Computed values

formula & symmetry & case & method & remark & E$_{vac}$ − E$_{CBM}$ [eV] & measured \\
\hline
HfTiO$_{4}$(110) surface & I4$_{1}$md & t$_{film}$ = 9.4 Å & GGA-PBEsol & - & 4.66 & - \\
PbSiC$_{2}$(11$\bar{2}$0) surface & P3m1 & t$_{film}$ = 5.1 Å & HSE06 & - & 4.17 & - \\
InGaNAs(11$\bar{2}$0) surface & P3m1 & t$_{film}$ = 5.6 Å & GGA-PBEsol & - & 4.53 & - \\
t-ZrO$_{2}$(100) surface & - & t$_{film}$ = 9.0 Å & RPBE & - & 2.19 & ZrO2 (phase not stated): electron affinity 2.5 eV \\
alpha-LiAlO$_{2}$(11$\bar{2}$0) surface & R$\bar{3}$m & t$_{film}$ = 7.1 Å & HSE06@PBE & - & 2.11 & - \\
CaCdGeP$_{2}$(11$\bar{2}$0) surface & P6$_{3}$mc & t$_{film}$ = 4.0 Å & GGA-PBEsol & - & 3.87 & - \\
zinc-blende CdSe(110) surface & F$\bar{4}$3m & t$_{film}$ = 6.5 Å & HSE06@PBE & - & 3.89 & CdSe (wurtzite, P63mc): electron affinity 4.95 eV (300 K) \\
α-GeSe & Pnma & nanosheet, 4 layers thick & optB88-vdW & - & 3.89 & GeSe (Pnma): electron affinity 4.27 eV (ionisation energy less the band gap) \\
GeSnO4 & Cmmm & (010) surface, 10.0 Å film & GGA-PBEsol & - & 6.44 & - \\
Pt$_{3}$Se$_{2}$S$_{4}$ & - & nanosheet & revPBE & - & 4.20 & - \\
Ge$_{2}$BiSbTe$_{5}$(010) surface & Cm & t$_{film}$ = 6.1 Å & GGA-PBEsol & - & 3.82 & - \\
NaLiSiH6 & F-43m & (110) surface, 10.0 Å film & PBE+D3(BJ) & - & 2.91 & - \\
Ge$_{2}$STe(010) surface & Cm & t$_{film}$ = 6.0 Å & WC & - & 4.15 & - \\
rutile TiO$_{2}$(100) surface & P4$_{2}$/mnm & t$_{film}$ = 4.6 Å & GGA-PBEsol & - & 4.72 & TiO2 (rutile, P42/mnm): electron affinity 4 eV \\
CdHgSSe(11$\bar{2}$0) surface & R3m & t$_{film}$ = 8.6 Å & PBEsol+D3 & - & 4.71 & - \\
BiSbSeTe$_{2}$ & C2/m & nanosheet, layer count 1 & PBE+D3 & - & 4.50 & - \\
ZrAsBr & P3m1 & sheet, 1 layer & PBE+D3(BJ) & doubtful & 3.57 & - \\
Zn$_{5}$S$_{2}$Se$_{3}$(100) surface & I$\bar{4}$m2 & t$_{film}$ = 6.0 Å & PBE+D4 & - & 3.60 & - \\
RbNaF2 & P4/mmm & (110) surface, 5.3 Å film & HSE06@PBE & - & 0.83 & - \\
cubic BAs(110) surface & F$\bar{4}$3m & t$_{film}$ = 11.8 Å & LDA & - & 5.26 & - \\
B$_{2}$NP(11$\bar{2}$0) surface & P3m1 & t$_{film}$ = 8.7 Å & HSE06@PBE & - & 3.37 & - \\
SnPb$_{3}$O$_{4}$ & I4mm & nanosheet, 2 layers thick & rVV10 & doubtful & 2.26 & - \\
LaLuO$_{3}$(100) surface & P2$_{1}$/m & t$_{film}$ = 11.9 Å & GGA-PBEsol & - & 1.97 & - \\
SiCO$_{4}$(010) surface & Cc & t$_{film}$ = 7.8 Å & PBE+D3 & - & 2.95 & - \\
CsRbAu$_{2}$Se$_{2}$ & - & (010) thin film, slab thickness of about 11 Å, indexed in the ordered cell, Rb atoms nearest the surface replaced with K & GGA-PBE & - & 2.59 & - \\
BiSbSe$_{3}$ & R3m & nanosheet, 3 layers thick & optB86b-vdW & doubtful & 5.26 & - \\
gamma-Y$_{2}$Si$_{2}$O$_{7}$(010) surface & - & t$_{film}$ = 16.2 Å & GGA-PBEsol & - & 2.30 & - \\
vacancy-ordered double perovskite Cs2SnCl6 & Fm-3m & (110) surface, 11.0 Å film & HSE06@PBE & - & 4.05 & - \\
GeSb2Te4 & - & sheet & HSE06@PBE & doubtful & 4.03 & - \\
PbMgSSe & R3m & (11-20) surface, 8.0 Å film & HSE06@PBE & - & 3.06 & - \\
GaAlN$_{2}$(100) surface & Pmn2$_{1}$ & t$_{film}$ = 4.7 Å & GGA-PBEsol & - & 3.88 & - \\
MgZn4S5 & Imm2 & (100) surface, 5.7 Å film & LDA & - & 3.47 & - \\